DFT results

Q: What does DFT (r2SCAN) give for W3Mo5 (space group Im-3m)?
A: The volume is 15.7 Å³/atom.

Q: What does PET-OMAD-S (machine-learned potential) give for orthorhombic PbSi5C6 (space group Pmm2)?
A: The volume is 11.4 Å³/atom.

Task: estimate the r²SCAN+D3(BJ) result for wurtzite zinc telluride ((10-10)-plane biaxial strain: +1.5%).
Answer: volume 28.6 Å³/atom
When unstrained ZnTe (P63mc) is measured, the volume is 27.59 Å³/atom (diffraction).

Q: What does DFT-PBEsol give for tetragonal AgHg2AlTe4 (space group I-42m)?
A: The volume is 32.1 Å³/atom.

Q: What does DFT-PBEsol give for tetragonal SnNb2GaSb2 (space group P-4m2)?
A: The volume is 19.9 Å³/atom.

Q: What does hybrid DFT (HSE06) give for trigonal BaCaHg2Al2 (space group P-3m1)?
A: The volume is 27.1 Å³/atom.

Q: What does hybrid DFT (HSE06) give for Y2ZnNi3 (space group R-3m)?
A: The volume is 16.2 Å³/atom.

Task: estimate the r²SCAN+SOC result for trigonal Ta2TiCo9 (space group P-3m1) ((0001)-plane biaxial strain: -3%).
Answer: volume 11.0 Å³/atom

Q: What does r²SCAN-L give for BaPdO3 (space group C2/m)?
A: The volume is 15.0 Å³/atom.

Task: estimate the DFT (r2SCAN) result for CuMgBi (space group C2/m).
Answer: volume 24.2 Å³/atom

Q: What does rVV10 give for TaNb3Se2 (space group P4mm)?
A: The volume is 19.8 Å³/atom.

Task: estimate the DFT (LDA) result for rhombohedral dimolybdenum nitride (space group R-3m).
Answer: volume 11.6 Å³/atom
Experiment gives Mo2N (I41/amd) a volume of 11.76 Å³/atom (diffraction).

Q: What does PBEsol+D3(BJ) give for BaS3 (space group Aea2)?
A: The volume is 25.9 Å³/atom.
As measured, BaS3 (P21212) has a volume of 24.16 Å³/atom (diffraction).

Q: What does DFT-PBEsol give for α-Sr2VO4 (space group I4/mmm) ((001)-plane biaxial strain: +1%)?
A: The volume is 13.0 Å³/atom.
When unstrained Sr2VO4 (I4/mmm) is measured, the volume is 13.22 Å³/atom (diffraction).

Task: estimate the hybrid DFT (HSE06) result for monoclinic Nb2CoIr3 (space group C2/m) (remark: doubtful).
Answer: volume 15.2 Å³/atom

Task: estimate the DFT (r2SCAN) result for tetragonal Zn3PtGa4 (space group P4/mmm).
Answer: volume 15.7 Å³/atom

Task: estimate the hybrid DFT (HSE06) result for tetragonal Zr5Co4Cu (space group P4/mmm).
Answer: volume 16.0 Å³/atom

Q: What does MACE-MPA-0 (machine-learned potential) give for cubic Co3NiRu4 (space group Im-3m)?
A: The volume is 12.5 Å³/atom.

Q: What does SG4 give for hexagonal VIrCo (space group P6_3/mmc) ((0001)-plane biaxial strain: -0.75%)?
A: The volume is 12.0 Å³/atom.

Task: estimate the MACE-MPA-0 (machine-learned potential) result for Mg2Cd2Hg2TeS5 (space group C2) (-3% uniaxial strain along [010]).
Answer: volume 27.1 Å³/atom

Task: estimate the r²SCAN+SOC result for hexagonal Sc3Ga4Si2 (space group P-62m).
Answer: volume 17.3 Å³/atom

Task: estimate the hybrid DFT (HSE06) result for orthorhombic TiNbB4 (space group Pmma) (2/2 SL).
Answer: volume 8.8 Å³/atom

Task: estimate the r²SCAN+SOC result for rhombohedral Pb7S5Se2 (space group R-3m).
Answer: volume 27.3 Å³/atom

Q: What does DFT (LDA) give for orthorhombic NbW2MoB4 (space group Amm2)?
A: The volume is 10.2 Å³/atom.

Task: estimate the hybrid DFT (HSE06) result for tetragonal Cd2BeS2Te (space group I-4m2).
Answer: volume 24.0 Å³/atom

Task: estimate the DFT-PBEsol result for tetragonal Be2CuInTe4 (space group I-42m).
Answer: volume 25.7 Å³/atom

Task: estimate the DFT-PBEsol result for rhombohedral AlSbO3 (space group R3m).
Answer: volume 11.2 Å³/atom

Q: What does HISS give for orthorhombic TiPt5 (space group Cmmm)?
A: The volume is 14.9 Å³/atom.

Q: What does DFT-PBEsol give for orthorhombic Ca4MgTe5 (space group Immm) ((001)-plane biaxial strain: +1%)?
A: The volume is 30.5 Å³/atom.

Q: What does PET-OMAD-S (machine-learned potential) give for InAl2N3 (space group P3m1)?
A: The volume is 12.1 Å³/atom.

Q: What does r²SCAN+SOC give for cubic TiIrPdCu (space group F-43m)?
A: The volume is 14.0 Å³/atom.

Task: estimate the hybrid DFT (HSE06) result for tetragonal Cu2HgTiSe4 (space group I-42m).
Answer: volume 23.7 Å³/atom